| crystal | space group | case | functional | volume per atom [Å^3/atom] | measured |
|---|---|---|---|---|---|
| Bi1 Li1 Zr1 | P4/nmm, #129 | - | DFT (PBEsol) | 23.5 | - |
| As3 Ga3 In1 N1 | Pm, #6 | - | DFT (PBEsol) | 20.5 | - |
| Bi1 Cs1 Se2 | R3m, #160 | - | DFT (PBEsol) | 33.1 | - |
| Hf1 Rh1 Sc1 Zn1 | P4mm, #99 | - | PET-OMAD-S (machine-learned potential) | 17.3 | - |
| Al1 Ca1 Ga1 S2 Se2 | P2$_1$, #4 | biaxial ε$_∥$ = +0.8%, (010) plane | r2SCAN+D3(BJ)-ATM | 24.5 | - |
| Cu1 Ga1 Hg2 S2 Se2 | P1, #1 | - | DFT (PBEsol) | 23.1 | - |
| Al4 As1 P2 Sb1 | Amm2, #38 | biaxial ε$_∥$ = -0.75%, (001) plane | GFN1-xTB (tight binding) | 22.1 | - |
| C1 N1 Rb1 | Pmmn, #59 | - | r2SCAN meta-GGA | 26.3 | - |
| Au1 K1 O1 | I4/mmm, #139 | - | r2SCAN meta-GGA | 21.6 | - |
| Fr1 Ga1 O2 | I$\bar{4}$2d, #122 | - | PET-MAD-S 1.6+D3(BJ) (machine-learned potential) | 18.6 | - |
| HfPt2S5Se | P3m1 | - | DFT-LDA | 18.6 | - |
| Mg4Ga4PN3 | I4mm | - | DFT (PBEsol) | 14.4 | - |
| Ga2 La1 Ni2 Sc1 | C2/m, #12 | - | DFT (PBEsol) | 17.8 | - |
| ordered Mg$_{0.5}$Cd$_{0.5}$Te | Pmn2$_1$, #31 | - | r2SCAN meta-GGA | 34.5 | - |
| Ag1 Na1 Po1 | P4/nmm, #129 | - | SOGGA | 26.0 | - |
| As1 Ca1 Mg1 Sb1 Sr1 | Cmc2$_1$, #36 | - | DFT-LDA | 27.7 | - |
| Zn6S2TeSe3 | P1 | - | DFT (PBEsol) | 22.1 | - |
| In2 N4 Sn1 Zn1 | Pmm2, #25 | - | DFT (PBEsol) | 14.5 | - |
| HgP2 | P63/mmc | at 2 GPa | rVV10 | 22.3 | - |
| Cs2KMoBr6 | Fm-3m | - | HSEsol | 35.8 | - |
| Nb1 Se2 | P6$_3$/mmc, #194 | - | SCAN+rVV10 | 21.9 | Nb1 Se2 (P-6m2): volume 22.24 Å³/atom (diffraction) |
| As4 Mg1 Sn2 Zn1 | Pc, #7 | - | HSE06 hybrid DFT | 26.6 | - |
| Bi1 Pt1 Te1 | Pmn2$_1$, #31 | - | r2SCAN meta-GGA | 26.4 | - |
| Al1 As1 Ga1 In5 Sb6 | Cm, #8 | - | r2SCAN meta-GGA | 32.3 | - |
| Cs2 F6 Pd1 | P$\bar{3}$m1, #164 | under 5 GPa | DFT-LDA | 14.6 | Cs2 F6 Pd1 (Fm-3m) at ambient pressure: volume 20.25 Å³/atom (diffraction) |
| V5Al | Cmmm | at 5 GPa | PET-OMat-S (machine-learned potential) | 13.3 | - |
| Be3Zn3S2Se4 | Cm | - | DFT (PBEsol) | 18.5 | - |
| Ag10 In1 Sn1 | C2/m, #12 | biaxial ε$_∥$ = +3%, (001) plane | DFT (PBEsol) | 17.7 | - |
| fluorite-type PtAl2 | Fm-3m | - | SCAN | 16.8 | volume 17.20 Å³/atom (diffraction) |
| BaSi2 | P6/mmm | -1% biaxial strain in the (11-20) plane | DFT (PBEsol) | 24.0 | unstrained BaSi2 (P6/mmm): volume 26.87 Å³/atom (diffraction) |
| TiTaWPt | P4mm | - | r2SCAN meta-GGA | 16.2 | - |
| Sr2GaBiO6 | C2/m | - | MACE-MPA-0 (machine-learned potential) | 13.7 | - |